Formula	Space group	System	Method	Remark	Formation energy [eV atom⁻¹]	lab value
InGa3As4	Amm2	-	PBE	-	-0.30	-
Mo2SSe3	P2/m	-	r2SCAN+D3(BJ)	-	-0.83	-
Lu3Sc5Te	P-62m	-	SevenNet-0 (machine-learned potential)	-	-0.30	-
MoWSeTe3	Pmm2	-	PBE	doubtful: it includes the strain energy of another functional's geometry	-0.19	-
Fe2CoNi2	Cm	-	rev-vdW-DF2	doubtful: it includes the strain energy of another functional's geometry	0.01	-
Cs2PbSnBr6	P4/mmm	-	PBE	-	-1.38	-
Ti5C2N3	R-3m	-	PBEsol	-	-1.57	-
thortveitite-type In2Si2O7	-	-	vdW-DF2	-	-2.28	-
Pt2STe	R3m	two-dimensional (2D) nanosheet, 1 layer	PBE+D3(BJ)	-	-0.10	-
WMo3O12	Amm2	-	LDA	-	-2.30	-
scheelite LaNbO4	-	-	PBE	-	-3.20	-
Ga4Te2SeS	Cm	-	rVV10	-	-0.47	-
beta-FeB	-	-	PBE	-	-0.35	formation enthalpy = -71.2 kJ/mol, or -0.369 eV/atom (powder, 298 K)
InGaAl2N4	Pm	-	PBEsol	doubtful: it includes the strain energy of another functional's geometry	-0.77	-
Mg4SiGe	R-3m	-	PBEsol	-	-0.22	-
zinc-blende InP	-	-	vdW-DF2	doubtful: it includes the strain energy of another functional's geometry	-0.14	formation enthalpy = -70.2 kJ/mol, or -0.364 eV per atom (give or take 0.023, from red phosphorus, at 298 K, by solution calorimetry in liquid tin)